With r2SCAN, we obtain for Ga₄Mn₃Ni₉ [P4/mmm] a volume per atom of 12 Å3/atom. Calculations on Cu₂In₂MgS₅ [Cm] with r2SCAN yield a volume per atom of 22 Å3/atom. Calculations on AsPtS [Pca2₁] with r2SCAN yield a volume per atom of 18 Å3/atom. Calculations on BaAu2F8 [I-4] with r2SCAN yield a volume per atom of 16 Å3/atom. Experimentally, it has a volume of 16.55 Å³/atom (diffraction). With r2SCAN, we obtain for F₆GaLiRb₂ [Fm3̄m] a volume per atom of 14 Å3/atom. As measured, F6GaLiRb2 (R-3m) has a volume of 14.17 Å³/atom (diffraction). Calculations on Cl₆HfNa₂ [R3̄] with HSE06+D3 yield a volume per atom of 25 Å3/atom. Calculations on YNi2Al3 [P6/mmm] with r2SCAN yield a volume per atom of 16 Å3/atom. Calculations on Ca3Al2As4 [C2/c] with r2SCAN yield a volume per atom of 24 Å3/atom. With r2SCAN, we obtain for Ga2SnS [I-42d] a volume per atom of 25 Å3/atom. Calculations on Fe₇Ir [Im3̄m] with r2SCAN yield a volume per atom of 12 Å3/atom. Calculations on ordered CdSe₀.₂S₀.₈ [Cmc2₁] with HSE06+D3 yield a volume per atom of 25 Å3/atom. With r²SCAN+rVV10, we obtain for Ag₂GeHgS₂Se₂ [P1] a volume per atom of 24 Å3/atom. With HSE06, we obtain for ordered Ga₀.₈₇₅Al₀.₁₂₅As [F4̄3m] a volume per atom of 23 Å3/atom. Calculations on Mg2SeS [R-3m] with HSE06 yield a volume per atom of 19 Å3/atom. Calculations on Nb₄O₁₅Sr₅ [P3̄c1] with HSE06 yield a volume per atom of 13 Å3/atom. Measurements on it find a volume of 13.30 Å³/atom (293 K, diffraction). With r2SCAN, we obtain for Ge₃La₂ [P1̄] a volume per atom of 25 Å3/atom.